| Compound | Space group | Case | Theory | Remark | Result | expt. |
|---|---|---|---|---|---|---|
| Na$_{2}$Cd$_{3}$SnO$_{6}$ (sodium cadmium tin oxide) | P3$_{1}$12, #151 | temperature: 300 | Boltzmann equation in the hybrid HSE06 | - | mean lattice thermal conductivity at 300 K by the Boltzmann equation in HSE06 1.86 W/(m K); lattice thermal conductivity in its worst direction at 300 K by the Boltzmann equation in HSE06 1.32 W/(m K); ratio of the best direction's lattice thermal conductivity to the worst's at 300 K by the Boltzmann equation in HSE06 1.61; mean width of the phonons, as a share of their frequency, at 300 K by the Boltzmann equation in HSE06 4.13 %; share of the lattice thermal conductivity that is tunnelling between modes at 300 K by the Boltzmann equation in HSE06 30.58 % | - |
| cubic Sc2O3 | Ia-3 | temperature: 300 | Boltzmann equation in the hybrid HSE06 | - | mean lattice thermal conductivity at 300 K by the Boltzmann equation in HSE06 14.22 W/(m K); lattice thermal conductivity in its worst direction at 300 K by the Boltzmann equation in HSE06 14.22 W/(m K); ratio of the best direction's lattice thermal conductivity to the worst's at 300 K by the Boltzmann equation in HSE06 1.00; mean width of the phonons, as a share of their frequency, at 300 K by the Boltzmann equation in HSE06 1.20 %; share of the lattice thermal conductivity that is tunnelling between modes at 300 K by the Boltzmann equation in HSE06 8.67 % | thermal conductivity = 18 W/(m K) (295 K) |
| BaGeAs$_{2}$ | I-42d, #122 | temperature: 300 | Boltzmann equation in the hybrid HSE06+D3 | k-mesh untested | mean lattice thermal conductivity at 300 K by the Boltzmann equation in HSE06 0.90 W/(m K); lattice thermal conductivity in its worst direction at 300 K by the Boltzmann equation in HSE06 0.62 W/(m K); ratio of the best direction's lattice thermal conductivity to the worst's at 300 K by the Boltzmann equation in HSE06 1.68 | - |
| CuPN$_{2}$ | I-42d, #122 | temperature: 300 | Boltzmann equation in the hybrid HSE06 | - | mean lattice thermal conductivity at 300 K by the Boltzmann equation in HSE06 19.41 W/(m K); lattice thermal conductivity in HSE06 at 300 K in the worst direction 18.4 W/(m K); ratio of the best direction's lattice thermal conductivity to the worst's at 300 K by the Boltzmann equation in HSE06 1.17; mean width of the phonons, as a share of their frequency, at 300 K by the Boltzmann equation in HSE06 2.20 %; share of the lattice thermal conductivity that is tunnelling between modes at 300 K by the Boltzmann equation in HSE06 1.75 % | - |
| AlGeAs | P3m1, #156 | temperature: 300 | Boltzmann equation in the hybrid HSE06 | - | mean lattice thermal conductivity at 300 K by the Boltzmann equation in HSE06 49.23 W/(m K); lattice thermal conductivity in its worst direction at 300 K by the Boltzmann equation in HSE06 37.19 W/(m K); ratio of the best direction's lattice thermal conductivity to the worst's at 300 K by the Boltzmann equation in HSE06 1.49; mean width of the phonons, as a share of their frequency, in HSE06 at 300 K 0.3 %; share of the lattice thermal conductivity that is tunnelling between modes at 300 K by the Boltzmann equation in HSE06 0.24 % | - |
| NaGaGeAs2 | R3m | temperature: 300 | Boltzmann equation in the hybrid HSE06 | - | mean lattice thermal conductivity at 300 K by the Boltzmann equation in HSE06 4.40 W/(m K); lattice thermal conductivity in its worst direction at 300 K by the Boltzmann equation in HSE06 1.36 W/(m K); ratio of the best direction's lattice thermal conductivity to the worst's at 300 K by the Boltzmann equation in HSE06 4.35; mean width of the phonons, as a share of their frequency, at 300 K by the Boltzmann equation in HSE06 1.78 %; share of the lattice thermal conductivity that is tunnelling between modes at 300 K by the Boltzmann equation in HSE06 2.03 % | - |
| CaNaKSiS$_{4}$ | P2$_{1}$, #4 | temperature: 300 | Boltzmann equation in the hybrid HSE06 | - | mean lattice thermal conductivity at 300 K by the Boltzmann equation in HSE06 0.64 W/(m K); lattice thermal conductivity in its worst direction at 300 K by the Boltzmann equation in HSE06 0.46 W/(m K); ratio of the best direction's lattice thermal conductivity to the worst's at 300 K by the Boltzmann equation in HSE06 1.77; mean width of the phonons, as a share of their frequency, at 300 K by the Boltzmann equation in HSE06 5.97 %; share of the lattice thermal conductivity that is tunnelling between modes at 300 K by the Boltzmann equation in HSE06 52.42 % | - |
| BeAl$_{10}$O$_{16}$ (beryllium aluminum oxide) | R3m, #160 | temperature: 300, grain: 20 | Boltzmann equation in the hybrid HSE06 | - | mean lattice thermal conductivity at 300 K by the Boltzmann equation in HSE06 11.93 W/(m K); lattice thermal conductivity in its worst direction at 300 K by the Boltzmann equation in HSE06 9.96 W/(m K); ratio of the best direction's lattice thermal conductivity to the worst's at 300 K by the Boltzmann equation in HSE06 1.30; mean width of the phonons, as a share of their frequency, at 300 K by the Boltzmann equation in HSE06 1.04 %; share of the lattice thermal conductivity that is tunnelling between modes at 300 K by the Boltzmann equation in HSE06 8.05 %; mean lattice thermal conductivity in HSE06 at 300 K in grains of 20 nm 5.4 W/(m K) | - |
| InIrS$_{3}$ (indium iridium sulfide) | R-3, #148 | temperature: 300 | Boltzmann equation in the hybrid HSE06 | - | mean lattice thermal conductivity at 300 K by the Boltzmann equation in HSE06 8.85 W/(m K); lattice thermal conductivity in its worst direction at 300 K by the Boltzmann equation in HSE06 6.20 W/(m K); ratio of the best direction's lattice thermal conductivity to the worst's at 300 K by the Boltzmann equation in HSE06 1.64; mean width of the phonons, as a share of their frequency, at 300 K by the Boltzmann equation in HSE06 0.87 %; share of the lattice thermal conductivity that is tunnelling between modes at 300 K by the Boltzmann equation in HSE06 1.44 % | - |
| HfSnO$_{4}$ (hafnium tin oxide) | Cmmm, #65 | temperature: 300 | Boltzmann equation in the hybrid HSE06 | - | mean lattice thermal conductivity at 300 K by the Boltzmann equation in HSE06 33.81 W/(m K); lattice thermal conductivity in HSE06 at 300 K in the worst direction 25.5 W/(m K); ratio of the best direction's lattice thermal conductivity to the worst's at 300 K by the Boltzmann equation in HSE06 1.88; mean width of the phonons, as a share of their frequency, at 300 K by the Boltzmann equation in HSE06 1.03 %; share of the lattice thermal conductivity that is tunnelling between modes at 300 K by the Boltzmann equation in HSE06 1.08 % | - |
| ZnBeS2 | P-4m2 | temperature: 300 | Boltzmann equation in the hybrid HSE06 | - | mean lattice thermal conductivity at 300 K by the Boltzmann equation in HSE06 27.92 W/(m K); lattice thermal conductivity in HSE06 at 300 K in the worst direction 21.1 W/(m K); ratio of the best direction's lattice thermal conductivity to the worst's at 300 K by the Boltzmann equation in HSE06 1.48; mean width of the phonons, as a share of their frequency, at 300 K by the Boltzmann equation in HSE06 0.61 %; share of the lattice thermal conductivity that is tunnelling between modes at 300 K by the Boltzmann equation in HSE06 0.24 % | - |
| LuTe$_{2}$ (lutetium telluride) | C2/m, #12 | temperature: 300 | Boltzmann equation in the hybrid HSE06 | - | mean lattice thermal conductivity at 300 K by the Boltzmann equation in HSE06 3.06 W/(m K); lattice thermal conductivity in its worst direction at 300 K by the Boltzmann equation in HSE06 1.17 W/(m K); ratio of the best direction's lattice thermal conductivity to the worst's at 300 K by the Boltzmann equation in HSE06 3.54; mean width of the phonons, as a share of their frequency, at 300 K by the Boltzmann equation in HSE06 1.72 %; share of the lattice thermal conductivity that is tunnelling between modes at 300 K by the Boltzmann equation in HSE06 2.08 % | - |
| Pd2TiO6 | P21/m | temperature: 300 | Boltzmann equation in the hybrid HSE06 | - | mean lattice thermal conductivity at 300 K by the Boltzmann equation in HSE06 23.08 W/(m K); lattice thermal conductivity in its worst direction at 300 K by the Boltzmann equation in HSE06 8.21 W/(m K); ratio of the best direction's lattice thermal conductivity to the worst's at 300 K by the Boltzmann equation in HSE06 5.54; mean width of the phonons, as a share of their frequency, at 300 K by the Boltzmann equation in HSE06 1.59 %; share of the lattice thermal conductivity that is tunnelling between modes at 300 K by the Boltzmann equation in HSE06 1.98 % | - |
| NaCuO$_{2}$ (sodium copper oxide) | C2/m, #12 | temperature: 300 | Boltzmann equation in the hybrid HSE06 | - | mean lattice thermal conductivity at 300 K by the Boltzmann equation in HSE06 17.11 W/(m K); lattice thermal conductivity in its worst direction at 300 K by the Boltzmann equation in HSE06 3.79 W/(m K); ratio of the best direction's lattice thermal conductivity to the worst's at 300 K by the Boltzmann equation in HSE06 10.37; mean width of the phonons, as a share of their frequency, at 300 K by the Boltzmann equation in HSE06 2.15 %; share of the lattice thermal conductivity that is tunnelling between modes at 300 K by the Boltzmann equation in HSE06 1.57 % | - |
| GaAl$_{3}$N$_{4}$ (gallium aluminum nitride) | R3m, #160 | temperature: 300, grain: 20 | Boltzmann equation in the hybrid HSE06 | - | mean lattice thermal conductivity at 300 K by the Boltzmann equation in HSE06 137.65 W/(m K); lattice thermal conductivity in its worst direction at 300 K by the Boltzmann equation in HSE06 75.22 W/(m K); ratio of the best direction's lattice thermal conductivity to the worst's at 300 K by the Boltzmann equation in HSE06 2.24; mean width of the phonons, as a share of their frequency, at 300 K by the Boltzmann equation in HSE06 0.20 %; share of the lattice thermal conductivity that is tunnelling between modes at 300 K by the Boltzmann equation in HSE06 1.00 % | - |
| Zn7O6S | P21 | temperature: 300 | Boltzmann equation in the hybrid HSE06 | - | mean lattice thermal conductivity at 300 K by the Boltzmann equation in HSE06 18.99 W/(m K); mean width of the phonons, as a share of their frequency, at 300 K by the Boltzmann equation in HSE06 1.17 %; share of the lattice thermal conductivity that is tunnelling between modes at 300 K by the Boltzmann equation in HSE06 2.75 % | - |
| YScO$_{3}$ (yttrium scandium oxide) | P6$_{3}$cm, #185 | temperature: 300 | Boltzmann equation in the hybrid HSE06 | - | mean lattice thermal conductivity at 300 K by the Boltzmann equation in HSE06 10.83 W/(m K); lattice thermal conductivity in its worst direction at 300 K by the Boltzmann equation in HSE06 10.44 W/(m K); ratio of the best direction's lattice thermal conductivity to the worst's at 300 K by the Boltzmann equation in HSE06 1.06; mean width of the phonons, as a share of their frequency, at 300 K by the Boltzmann equation in HSE06 1.85 %; share of the lattice thermal conductivity that is tunnelling between modes at 300 K by the Boltzmann equation in HSE06 7.13 % | YScO3 (cubic sesquioxide, Ia-3): thermal conductivity = 4.1 W/(m K) (single crystal, undoped) |
| La$_{3}$BaSbSi$_{3}$O$_{13}$ | P2$_{1}$, #4 | temperature: 300 | Boltzmann equation in the hybrid HSE06 | - | mean lattice thermal conductivity at 300 K by the Boltzmann equation in HSE06 0.81 W/(m K); lattice thermal conductivity in its worst direction at 300 K by the Boltzmann equation in HSE06 0.78 W/(m K); ratio of the best direction's lattice thermal conductivity to the worst's at 300 K by the Boltzmann equation in HSE06 1.08; mean width of the phonons, as a share of their frequency, in HSE06 at 300 K 5.4 %; share of the lattice thermal conductivity that is tunnelling between modes at 300 K by the Boltzmann equation in HSE06 52.44 % | - |
| SnReO$_{3}$ (tin rhenium oxide) | R-3, #148 | temperature: 300 | Boltzmann equation in the hybrid HSE06+D3 | - | mean lattice thermal conductivity at 300 K by the Boltzmann equation in HSE06 13.64 W/(m K); lattice thermal conductivity in its worst direction at 300 K by the Boltzmann equation in HSE06 4.50 W/(m K); ratio of the best direction's lattice thermal conductivity to the worst's at 300 K by the Boltzmann equation in HSE06 4.05; mean width of the phonons, as a share of their frequency, at 300 K by the Boltzmann equation in HSE06 0.70 %; share of the lattice thermal conductivity that is tunnelling between modes at 300 K by the Boltzmann equation in HSE06 1.00 % | - |
| Hf$_{2}$Ta$_{2}$O$_{9}$ (hafnium tantalum oxide) | Amm2, #38 | temperature: 300, grain: 20 | Boltzmann equation in the hybrid HSE06 | - | mean lattice thermal conductivity at 300 K by the Boltzmann equation in HSE06 10.73 W/(m K); lattice thermal conductivity in its worst direction at 300 K by the Boltzmann equation in HSE06 4.75 W/(m K); ratio of the best direction's lattice thermal conductivity to the worst's at 300 K by the Boltzmann equation in HSE06 3.24; mean width of the phonons, as a share of their frequency, at 300 K by the Boltzmann equation in HSE06 1.80 %; share of the lattice thermal conductivity that is tunnelling between modes at 300 K by the Boltzmann equation in HSE06 4.00 %; mean lattice thermal conductivity in HSE06 at 300 K in grains of 20 nm 5.4 W/(m K) | - |
| 2H-ScCuO$_{2}$ | P6$_{3}$/mmc, #194 | temperature: 300 | Boltzmann equation in the hybrid HSE06 | - | mean lattice thermal conductivity at 300 K by the Boltzmann equation in HSE06 32.49 W/(m K); lattice thermal conductivity in its worst direction at 300 K by the Boltzmann equation in HSE06 24.03 W/(m K); ratio of the best direction's lattice thermal conductivity to the worst's at 300 K by the Boltzmann equation in HSE06 2.06; mean width of the phonons, as a share of their frequency, at 300 K by the Boltzmann equation in HSE06 1.14 %; share of the lattice thermal conductivity that is tunnelling between modes at 300 K by the Boltzmann equation in HSE06 0.68 % | - |
| CuBe$_{4}$CoO$_{6}$ (copper beryllium cobalt oxide) | P-3m1, #164 | temperature: 300 | Boltzmann equation in the hybrid HSE06 | - | mean lattice thermal conductivity at 300 K by the Boltzmann equation in HSE06 128.18 W/(m K); lattice thermal conductivity in its worst direction at 300 K by the Boltzmann equation in HSE06 45.20 W/(m K); ratio of the best direction's lattice thermal conductivity to the worst's at 300 K by the Boltzmann equation in HSE06 3.75; mean width of the phonons, as a share of their frequency, at 300 K by the Boltzmann equation in HSE06 0.29 %; share of the lattice thermal conductivity that is tunnelling between modes at 300 K by the Boltzmann equation in HSE06 0.38 % | - |
| YCo3O6 | Cmcm | temperature: 300 | Boltzmann equation in the hybrid HSE06 | - | mean lattice thermal conductivity at 300 K by the Boltzmann equation in HSE06 41.06 W/(m K); lattice thermal conductivity in HSE06 at 300 K in the worst direction 19.47 W/(m K); ratio of the lattice thermal conductivity in HSE06 at 300 K in the best direction to that in the worst 2.9; mean width of the phonons, as a share of their frequency, in HSE06 at 300 K 0.4 %; share of the lattice thermal conductivity that is tunnelling between modes at 300 K by the Boltzmann equation in HSE06 0.66 % | - |
| Co$_{4}$Al$_{2}$O$_{9}$ (cobalt aluminum oxide) | P-3c1, #165 | temperature: 300 | Boltzmann equation in the hybrid HSE06 | - | mean lattice thermal conductivity at 300 K by the Boltzmann equation in HSE06 53.03 W/(m K); lattice thermal conductivity in HSE06 at 300 K in the worst direction 51.7 W/(m K); ratio of the best direction's lattice thermal conductivity to the worst's at 300 K by the Boltzmann equation in HSE06 1.08; mean width of the phonons, as a share of their frequency, at 300 K by the Boltzmann equation in HSE06 0.37 %; share of the lattice thermal conductivity that is tunnelling between modes at 300 K by the Boltzmann equation in HSE06 0.88 % | - |